When trigonal MgPtTe2Br2 (P-3m1, #164) is calculated with r2SCAN+rVV10, the volume is 28.0 Å³ per atom. When triclinic LuWO4Cl (P-1, #2) is calculated with r2SCAN+rVV10, the volume is 16.5 Å³ per atom. When tetragonal RuIrCu2Zn4 (P4/mmm, #123) is calculated with r²SCAN, the volume is 13.0 Å³ per atom. We ran GGA-PBE on orthorhombic CsBaCl3 (Imma, #74) and found that its volume is 41.4 Å³ per atom. When rhombohedral ordered Sr2Hg0.5Cd0.5Sn (R-3m, #166) is calculated with r²SCAN, the volume is 32.8 Å³ per atom. In experiments on BaV2(P2O7)2 (C2/c), the volume is 12.52 Å³/atom (diffraction). When beta-BaV2(P2O7)2 is calculated with r2SCAN+U, the volume is 13.6 Å³ per atom. We ran r²SCAN on monoclinic In3SiH3Te3 (Cm, #8) and found that its volume is 29.5 Å³ per atom. When orthorhombic Ta3SiC (Cmcm, #63) is calculated with r²SCAN, the volume is 14.2 Å³ per atom. As measured, Pb5(AsO4)3Cl (P63/m) has a volume of 15.95 Å³/atom (diffraction). We ran r2SCAN+rVV10 on mimetite (Pb5(AsO4)3Cl) and found that its volume is 15.9 Å³ per atom. When ScTiCu3Al (R3m) is calculated with r²SCAN, the volume is 14.8 Å³ per atom. When tetragonal Nb4Co7Ga4 (I-42m, #121) is calculated with r²SCAN, the volume is 13.4 Å³ per atom. In the lab, Ba0.5Ca0.5CO3 (P21/m) shows a volume of 13.32 Å³/atom (diffraction). When barytocalcite Ba0.5Ca0.5CO3 is calculated with GGA-PBE, the volume is 13.9 Å³ per atom. Measurements on CsZn4P3 (P4/mmm) find a volume of 21.56 Å³/atom (200 K, diffraction). We ran r2SCAN+rVV10 on rhombohedral CsZn4P3 (R-3m, #166) and found that its volume is 21.1 Å³ per atom. When rhombohedral Zr2CCl2 (R-3m, #166) is calculated with r2SCAN+rVV10, the volume is 18.3 Å³ per atom. When K2BeS2 (Ibam) is calculated with r²SCAN, the volume is 23.5 Å³ per atom. Experiment gives HfO2 (P21/c) a volume of 11.53 Å³/atom (diffraction). We ran r²SCAN on cotunnite hafnium oxide (Pnma, #62) and found that its volume is 9.9 Å³ per atom. In experiments on CaGaN (P4/nmm), the volume is 16.05 Å³/atom (diffraction). We ran r²SCAN on CaGaN (P4/nmm) and found that its volume is 15.8 Å³ per atom. When monoclinic Tl2Cd3(CN2)4 (C2/m, #12) is calculated with r²SCAN, the volume is 15.9 Å³ per atom. We ran r²SCAN on tetragonal CuHgF4 (I4/mcm, #140) and found that its volume is 12.9 Å³ per atom. When hexagonal molybdenum dihydride (P63mc, #186) is calculated with r²SCAN, the volume is 6.9 Å³ per atom. We ran r²SCAN on Mg(O2)2 (P42212) and found that its volume is 11.1 Å³ per atom. When triclinic RbNaPb2Se3 (P-1, #2) is calculated with r²SCAN, the volume is 34.2 Å³ per atom. We ran r2SCAN+rVV10 on trigonal MoSbSe2 (P3m1, #156) and found that its volume is 29.1 Å³ per atom. In experiments on Hf3N4 (I-43d), the volume is 10.75 Å³/atom (diffraction). When rhombohedral hafnium(IV) nitride (R-3m, #166) is calculated with GGA-PBE, the volume is 12.2 Å³ per atom.